PET-OMat-S (machine-learned potential) predicts that MnNiF4 (Cmmm) (remark: not the ground state) has a compression modulus of 94 GPa.
DFT-PBE predicts that zinc-blende AlSb has a compression modulus of 49 GPa. Experiment gives AlSb (F-43m) a bulk modulus of 58.2 GPa.
DFT-PBE predicts that MgZnSe₂ (R3̄m) (remark: doubtful: the cell is unstable against strain in DFT) has a compression modulus of 66 GPa.
vdW-DF-C09 gives Ba₂CaWO₆ (I4/m) a compression modulus of 124 GPa.
DFT-PBEsol gives rutile VO₂ a compression modulus of 248 GPa. In experiments on VO2 (monoclinic M1, P21/c), the bulk modulus is 194 GPa (single crystal, 300 K, single-crystal XRD equation of state).
rev-vdW-DF2 predicts that BN (P6̄m2) has a compression modulus of 140 GPa. As measured, BN (zincblende, F-43m) has a bulk modulus of 382 GPa (angle-dispersive XRD).
optB88-vdW predicts that Li4AuCuSb2 (R3m) has a compression modulus of 54 GPa.
DFT (LDA) gives HgTe (P3221) (remark: doubtful: it relaxed to a cell whose proportions differ from the given one's by over 8%) a compression modulus of 4 GPa. Experiment gives HgTe (zincblende, F-43m) a bulk modulus of 43 GPa.
PET-OMat-S (machine-learned potential) gives ReRu (P3m1) a compression modulus of 307 GPa.
PET-OMat-S (machine-learned potential) gives YCoPb₅ (P4/mmm) a compression modulus of 50 GPa.
DFT (LDA) gives Al (Fm-3m) a compression modulus of 85 GPa. Measurements on it find a bulk modulus of 76 GPa (fcc).
DFT-PBE predicts that GaSc₃N₄ (P4̄3m) has a compression modulus of 142 GPa.